DFT results

* RhCu2Al4 in R-3m: PBEsol (remark: without LO-TO splitting) highest optical phonon frequency at Γ 353 1/cm
* CsNbOBrCl3 in No. 1: PET-OMAD-S (machine-learned potential) (remark: without LO-TO splitting) highest optical phonon frequency at Γ 718 1/cm
* MgSc2C in No. 166: r2SCAN (remark: without LO-TO splitting) highest optical phonon frequency at Γ 488 1/cm
* TiPt6Pd in P4/mmm: EAM (force field) (remark: without LO-TO splitting) highest optical phonon frequency at Γ 249 1/cm
* InN (indium nitride): rev-vdW-DF2 (remark: without LO-TO splitting) highest optical phonon frequency at Γ 560 1/cm [experiment: InN (F-43m): highest zone-centre phonon 457 cm⁻¹ (film, Raman scattering)]
* PbCl4 (lead tetrachloride) in No. 121, at 1.5 GPa: HSE06+D3 (remark: without LO-TO splitting) highest optical phonon frequency at Γ 347 1/cm
* ZrTaRu2 in No. 123: HSE06 (remark: without LO-TO splitting) highest optical phonon frequency at Γ 224 1/cm
* HfSi (hafnium monosilicide) in No. 63: HSE06 (remark: without LO-TO splitting) highest optical phonon frequency at Γ 413 1/cm
* Ti2Ru2NiCuAl2 in No. 115: PBEsol (remark: without LO-TO splitting) highest optical phonon frequency at Γ 345 1/cm
* KBiTe2 in No. 160, at 3 GPa: r2SCAN (remark: without LO-TO splitting) highest optical phonon frequency at Γ 149 1/cm
* B3 magnesium telluride, +2% uniaxial strain along [110]: PBEsol (remark: without LO-TO splitting) highest optical phonon frequency at Γ 238 1/cm [experiment: unstrained MgTe (phase not stated): zone-centre TO phonon 235 cm⁻¹ (300 K, Raman spectroscopy)]
* GeSi7 in No. 8, -2.4% biaxial strain in the (001) plane: PBEsol+SOC (remark: without LO-TO splitting) highest optical phonon frequency at Γ 521 1/cm
* chalcopyrite zinc silicon phosphide in No. 122: PBEsol (remark: without LO-TO splitting) highest optical phonon frequency at Γ 483 1/cm [experiment: highest zone-centre phonon 494 cm⁻¹ (optical phonon spectroscopy)]
* TiNb2N in No. 129, on the lattice of HfNb2N: HSE06 (remark: without LO-TO splitting) highest optical phonon frequency at Γ 633 1/cm
* L12-ordered Au3Cu, -1.5% uniaxial strain along [111]: PBEsol (remark: without LO-TO splitting) highest optical phonon frequency at Γ 171 1/cm
* CuIn2PSe2 in I-4m2, at 8 GPa: BLYP+SOC (remark: without LO-TO splitting) highest optical phonon frequency at Γ 326 1/cm
* YGe3 in No. 63, +1.6% biaxial strain in the (010) plane: MACE-MPA-0 (machine-learned potential) (remark: without LO-TO splitting) highest optical phonon frequency at Γ 193 1/cm
* V2Te in No. 129: rVV10 (remark: without LO-TO splitting) highest optical phonon frequency at Γ 298 1/cm
* CdHgZn2Te4 in No. 115: r2SCAN (remark: without LO-TO splitting) highest optical phonon frequency at Γ 184 1/cm
* TiIr3 in No. 221, on the lattice of TiNi3: optB88-vdW (remark: without LO-TO splitting) highest optical phonon frequency at Γ 352 1/cm
* HfIr in P4/mmm: PBEsol (remark: without LO-TO splitting) highest optical phonon frequency at Γ 140 1/cm
* Hf2N2Se in No. 194: HSE06 (remark: without LO-TO splitting) highest optical phonon frequency at Γ 658 1/cm
* HgZn4SeTe4 in Cm: PET-OMAD-S (machine-learned potential) (remark: without LO-TO splitting) highest optical phonon frequency at Γ 207 1/cm
* In4AlN5 in No. 160: PBEsol (remark: without LO-TO splitting) highest optical phonon frequency at Γ 737 1/cm
* ilmenite-type magnesium metagermanate in No. 148, +0.5% uniaxial strain along [0001]: PBEsol (remark: without LO-TO splitting) highest optical phonon frequency at Γ 683 1/cm [experiment: unstrained MgGeO3 (R-3): highest zone-centre phonon 719 cm⁻¹ (powder, 293 K, Raman spectroscopy)]
* CaO (calcium oxide) in No. 194: PBEsol (remark: without LO-TO splitting) highest optical phonon frequency at Γ 522 1/cm [experiment: CaO (Fm-3m): highest zone-centre phonon 311 cm⁻¹]
* γ-silicon nitride, +3% biaxial strain in the (111) plane: HSE06 (remark: without LO-TO splitting) highest optical phonon frequency at Γ 936 1/cm [experiment: unstrained Si3N4 (P63/m): highest zone-centre phonon 1047 cm⁻¹ (Raman)]
* Ag2ZnSiS2Te2 in No. 5: PET-OMat-S (machine-learned potential) (remark: without LO-TO splitting) highest optical phonon frequency at Γ 458 1/cm
* PbSn5Se6 in C2/m: r2SCAN (remark: without LO-TO splitting) highest optical phonon frequency at Γ 144 1/cm
* C40 tantalum disilicide, at 10 GPa: HSE06 (remark: without LO-TO splitting) highest optical phonon frequency at Γ 443 1/cm
* AgH4MoNSe4 in No. 82, on the lattice of AgH4MoNS4: HSE06+D3 (remark: without LO-TO splitting) highest optical phonon frequency at Γ 3394 1/cm
* VIr5 in No. 65: r2SCAN (remark: without LO-TO splitting) highest optical phonon frequency at Γ 248 1/cm